DFT results

We ran HSE on rhombohedral BaTiO3 (R3m) (+2% uniaxial strain along [0001]) and found that its computed direct band gap is 4.686 eV. Measurements on unstrained BaTiO3 (tetragonal, P4mm) find a smallest direct gap of 3.13 eV (single crystal, 298 K, from k^2 extrapolation, optical absorption edge). When β-silicon nitride (initial structure: P63) is calculated with PBE0, the computed direct band gap is 6.769 eV. When Si3N4 (c (cubic), Fd-3m) is measured, the band gap is 4.8 eV. When ordered Ge0.5Si0.5O2 (C2) is calculated with GLLB-SC, the computed direct band gap is 6.888 eV. When Hg4Mg2S5Se (P3m1) is calculated with MS2, the computed direct band gap is 0.335 eV. We ran HSE on matlockite-type BaFBr and found that its computed direct band gap is 6.041 eV. In the lab, it shows a band gap of 8.3 eV (excitation spectrum threshold). When 2H-copper gallium oxide (P63/mmc) (+3% biaxial strain in (0001), no Poisson relaxation) is calculated with HSEsol, the computed direct band gap is 3.430 eV. When unstrained CuGaO2 (Pna21) is measured, the band gap is 1.47 eV (powder, diffuse reflectance absorption edge). When Al2GaScN4 (P4mm) is calculated with WC, the computed direct band gap is 0.729 eV. When LuCsC2O6 (C2/c) is calculated with r²SCAN, the computed direct band gap is 5.246 eV. We ran GGA-PBEsol on MgSnZnO3 (P3m1) and found that its computed direct band gap is 1.060 eV. When GaAlSb2 (P3m1) is calculated with GGA-PBE (remark: doubtful: the gap is so narrow that the bands may be crossed or inverted), the computed direct band gap is 0.069 eV. We ran HSE06@PBE on Ba2ZrSnO6 (P4/mmm) (+1% uniaxial strain along [100], other dimensions held) and found that its computed direct band gap is 4.177 eV. In experiments on unstrained BaZr0.5Sn0.5O3 (alloy, Pm-3m), the band gap is 4.2 eV (UV-vis diffuse reflectance at room temperature). We ran HSE on rhombohedral LaGaO3 (R-3c) (started as R-3c) and found that its computed direct band gap is 5.219 eV. As measured, LaGaO3 (orthorhombic perovskite, Pnma) has a band gap of 4.4 eV. When NaLiS2 (P3m1) is calculated with GW (G₀W₀@PBE), the computed direct band gap is 2.737 eV. We ran GW (G₀W₀@LDA) on beta-silicon carbide (applied [001]–[110] shear of +1.5%) and found that its computed direct band gap is 5.586 eV. In the lab, unstrained SiC (cubic, F-43m) shows a smallest direct gap of 6.0 eV (300 K). We ran r²SCAN on ilmenite lithium niobate (P = 4 GPa) and found that its computed direct band gap is 4.391 eV. As measured, LiNbO3 (R3c) at ambient pressure has a smallest direct gap of 4.3 eV (single crystal, 298 K, direct transition). When aluminium chloride (R-3c) is calculated with r²SCAN, the computed direct band gap is 4.130 eV. When TiZrSrBaO6 (Pmm2) (uniaxial strain ε = +1.5% along [001]) is calculated with GGA-PBEsol, the computed direct band gap is 2.514 eV. When cubic LAO (uniaxial strain ε = +0.8% along [111]) is calculated with HSE06@PBE, the computed direct band gap is 5.305 eV. As measured, unstrained LaAlO3 (perovskite, R-3c) has a band gap of 5.6 eV. When CdCl2 (R-3m) is calculated with r2SCAN+D3(BJ), the computed direct band gap is 4.316 eV. Experimentally, it has a band gap of 6.4 eV (single crystal, near-normal-incidence reflectance). When LiPF4 (P-43m) is calculated with HSE06@PBE, the computed direct band gap is 4.809 eV. We ran GLLB-SC on arsenic sulfoiodide (Pnma) ((001) biaxial strain, ε = +2%) and found that its computed direct band gap is 2.559 eV. We ran GGA-PBE on Zr2CaBaO6 (P4/mmm) (in the BaSrZr2O6 lattice) and found that its computed direct band gap is 3.559 eV. We ran HSE03 on InSb3Se3Te3 (Cm) and found that its computed direct band gap is 0.751 eV. When strontium oxide (P63/mmc) (initial structure: wurtzite) is calculated with GW (G₀W₀@PBE), the computed direct band gap is 4.084 eV. As measured, SrO (phase not stated) has a smallest direct gap of 5.79 eV (2 K, at X). We ran HSE06@PBE on SnGeSiN4 (Pm) (-2% biaxial strain in the (001) plane) and found that its computed direct band gap is 2.918 eV. We ran r²SCAN on a sheet of MoTi2S4Se2 (remark: doubtful: the gap is so narrow that the bands may be crossed or inverted) and found that its computed direct band gap is 0.088 eV. When HfSi4C5 (P3m1) is calculated with GFN1-xTB (tight binding), the computed direct band gap is 1.377 eV. When CuAg3Cl4 (P-43m) is calculated with optB88-vdW, the computed direct band gap is 0.717 eV. When HgBr (I4/mmm) (+2.25% shear strain between [110] and [001]) is calculated with HSE06@PBE, the computed direct band gap is 3.347 eV. When Al2InSb3 (P3m1) is calculated with GW (G₀W₀@LDA), the computed direct band gap is 1.181 eV. When moschelite (mercurous iodide) is calculated with rev-vdW-DF2, the computed direct band gap is 1.678 eV. When ordered PbSe0.2Te0.8 (I4/mmm) is calculated with GGA-PBE, the computed direct band gap is 0.429 eV.